Simulation summary

Crystal, Space group, Theory, Result, experiment
Pd2Ni2SiGe3, Pm, SevenNet-l3i5 (machine-learned potential), shear modulus (Hill average) 26.96 GPa; Young's modulus (Hill average) 75.75 GPa, -
ordered Cd0.5Zn0.5S0.2Te0.8, Cm, Stillinger-Weber (force field), shear modulus (Hill average) 22.79 GPa; Young's modulus (Hill average) 59.73 GPa; Poisson's ratio (Hill average) 0.310; longitudinal speed of sound in a polycrystal 3.837 km/s; transverse speed of sound in a polycrystal 2.012 km/s; elastic Debye temperature 217.8 K, -
ordered Rb3Ga0.5Al0.5O3, Cm, MACE-MPA-0 (machine-learned potential), shear modulus (Hill average) 11.74 GPa; Young's modulus (Hill average) 31.42 GPa, -
Sn3N4, I-43d, MACE-MPA-0 (machine-learned potential), shear modulus (Hill average) 39.65 GPa; Young's modulus (Hill average) 106.3 GPa; elastic constant C11 136.1 GPa; elastic constant C12 98.93 GPa; elastic constant C44 65.48 GPa, "Sn3N4 (γ, spinel, Fd-3m): shear modulus 64 GPa (nanoindentation)"
Sn2SbI, P-6m2, PET-OMAD-S (machine-learned potential), shear modulus (Hill average) 16.02 GPa; Young's modulus (Hill average) 41.49 GPa; elastic constant C11 45.35 GPa; elastic constant C12 21.09 GPa; elastic constant C13 28.30 GPa; elastic constant C33 65.75 GPa, -
C, Fd-3m, optB88-vdW, shear modulus (Hill average) 500.4 GPa; Young's modulus (Hill average) 1069 GPa; energy relative to the P63/mmc structure -53.12 meV/atom; Poisson's ratio (Hill average) 0.068; Vickers hardness (empirical estimate) 75.56 GPa, "shear modulus 532.23 GPa (cubic, 298 K), Young's modulus 1141 GPa (diamond, natural diamond), Poisson's ratio 0.07 (diamond, 298 K), Vickers hardness 7000 kgf/mm² (diamond)"
AgInTe2, R-3m, PET-MAD-S 1.6 (machine-learned potential), shear modulus (Hill average) 22.27 GPa; Young's modulus (Hill average) 57.94 GPa; energy relative to the I-42d structure 102.5 meV/atom; Poisson's ratio (Hill average) 0.301; longitudinal speed of sound in a polycrystal 3.281 km/s; transverse speed of sound in a polycrystal 1.751 km/s, "AgInTe2 (I-42d): transverse speed of sound 1.5 km/s (at room temperature, by ultrasonic pulse-echo, on a polycrystal); AgInTe2 (diamond-like, I-42d): longitudinal speed of sound 3.159 km/s (ceramic, ultrasonic resonance interference)"
TiCr3O6, R3, PET-OMat-S (machine-learned potential), shear modulus (Hill average) 89.09 GPa; Young's modulus (Hill average) 226.6 GPa; elastic constant C11 290.4 GPa; elastic constant C12 116.8 GPa; elastic constant C13 109.5 GPa; elastic constant C33 243.5 GPa, -